Task: estimate the MVS result for La2BiSn3O6Br3 (Cm, no. 8).
Answer: calculated band gap 2.40 eV

Q: What does HSEsol give for a (100) slab of Pd-Au compound Pd8Au (I4/mmm, no. 139) (16.5 Å film)?
A: The calculated band gap is 0.00 eV.

Q: What does HSE06 hybrid DFT give for KNaLaNbO5 (P4/nmm, no. 129)?
A: The calculated band gap is 5.09 eV.

Task: estimate the DFT (PBEsol) result for a (010) slab of scandium nickel silicide (Sc2Ni2Si) (C2/c, no. 15) (10.0 Å film).
Answer: calculated band gap 0.00 eV

Task: estimate the HSEsol result for the (101) surface of Hf4InSn (P4/mcc) (4.3 Å film).
Answer: calculated band gap 0.00 eV

Q: What does r2SCAN meta-GGA give for a (0001) slab of niobium carbide (Nb3C2) (R-3c, no. 167) (15.0 Å film)?
A: The calculated band gap is 0.00 eV.

Q: What does HSE06 hybrid DFT give for a (100) slab of Pt-Cu compound Pt5Cu (C2/m, no. 12) (11.6 Å film)?
A: The calculated band gap is 0.00 eV.

Task: estimate the HSE06 hybrid DFT result for a (101) slab of Sc-Pd-Zn compound Sc5Pd4Zn (P4/mmm, no. 123) (9.6 Å film).
Answer: calculated band gap 0.00 eV

Q: What does HISS give for a (010)-oriented strontium peroxide surface (C2/c, no. 15) (5.7 Å film)?
A: The calculated band gap is 3.12 eV.

Q: What does HSE06 hybrid DFT give for a (11-20)-oriented MAX-phase Ti2GaC surface (4.6 Å film)?
A: The calculated band gap is 0.00 eV.

Task: estimate the HSE06 hybrid DFT result for a (110) slab of Ti-W-Ru compound Ti2WRu (P4/mmm, no. 123) (6.5 Å film).
Answer: calculated band gap 0.00 eV

Q: What does DFT (PBEsol) give for Ti3VS8 (Immm)?
A: The calculated band gap is 0.00 eV.

Task: estimate the r²SCAN+SOC result for a (11-20) slab of Ba-Rh-Zn compound BaRh2Zn (R3m, no. 160) (8.7 Å film).
Answer: calculated band gap 0.00 eV

Q: What does HSE06 hybrid DFT give for a (010)-oriented ordered CdS0.75Se0.25 surface (C2/m, no. 12) (5.8 Å film)?
A: The calculated band gap is 0.00 eV.

Task: estimate the DFT (PBEsol) result for a (11-20)-oriented Ti4InSiC2 surface (P-6m2, no. 187) (4.6 Å film).
Answer: calculated band gap 0.00 eV

Task: estimate the HSE06@PBE result for scheelite-type calcium molybdate.
Answer: calculated band gap 5.23 eV
Experimentally, it has a band gap of 4.5 eV (tetragonal scheelite, single crystal, optical absorption).

Task: estimate the r²SCAN+rVV10 result for a sheet of MnCoTe2 (P-4m2) (3 layers).
Answer: calculated band gap 0.00 eV

Task: estimate the HSE06 hybrid DFT result for the (10-10) surface of NaAcPo2 (R-3m) (8.3 Å film).
Answer: calculated band gap 1.69 eV

Q: What does HSE06 hybrid DFT give for the (100) surface of HfNbTi2O8 (Cmmm) (9.9 Å film)?
A: The calculated band gap is 0.00 eV.

Task: estimate the DFT (PBEsol) result for the (101) surface of FeCu2Al4 (I4/mmm) (3.8 Å film).
Answer: calculated band gap 0.00 eV

Task: estimate the DFT-LDA result for a (111)-oriented face-centered cubic nickel surface (6.0 Å film).
Answer: calculated band gap 0.00 eV
When bulk Ni (Fm-3m) is measured, the band gap is 0 eV (a metal, no gap).

Task: estimate the PBEsol+DMFT result for copper silver zinc oxide (CuAg5ZnO8) (Immm, no. 71).
Answer: calculated band gap 0.00 eV

Task: estimate the MVS result for ordered In0.125Ga0.375Al0.5Sb (C2, no. 5).
Answer: calculated band gap 1.37 eV

Task: estimate the HSE06 hybrid DFT result for a (010) slab of nickel germanide (Ni5Ge) (Cmmm, no. 65) (10.4 Å film).
Answer: calculated band gap 0.00 eV

Task: estimate the HSE06 hybrid DFT result for a (11-20) slab of yttrium iridium oxide (YIr2O6) (P-31m, no. 162) (7.8 Å film) (remark: not the ground state; doubtful: the cells may differ in a second way, such as a distortion that only some of them made, so their differences needn't come from the stated change).
Answer: calculated band gap 0.00 eV

Q: What does HSE06 hybrid DFT give for hafnium zirconium vanadium nitride (HfZrVN3) (Imm2, no. 44)?
A: The calculated band gap is 0.00 eV.

Task: estimate the SCAN result for LiSr4Ta2NbO12 (I4/mmm, no. 139).
Answer: calculated band gap 2.92 eV

Task: estimate the HSE06 hybrid DFT result for a thin (100)-oriented layer of La-Au-Al compound LaAu3Al3 (about 9 Å thick (on the ordered crystal's own axes), with In for the outermost Al).
Answer: calculated band gap 0.00 eV

Task: estimate the SCAN result for orthorhombic bismuth metasilicate (Cmc2_1, no. 36).
Answer: calculated band gap 3.11 eV

Q: What does DFT (PBEsol) give for a (110)-oriented thorium monoantimonide surface (Pm-3m, no. 221) (10.8 Å film)?
A: The calculated band gap is 0.00 eV.

Q: What does HSE06 hybrid DFT give for a (110) slab of Mg-Y-Au-Cu compound MgYAuCu (F-43m, no. 216) (7.1 Å film)?
A: The calculated band gap is 0.00 eV.

Q: What does DFT (PBEsol) give for a thin (001)-oriented layer of Zr-Au-Al compound ZrAuAl2 (about 13 Å thick (on the ordered crystal's own axes), with Sn for the outermost Al)?
A: The calculated band gap is 0.00 eV.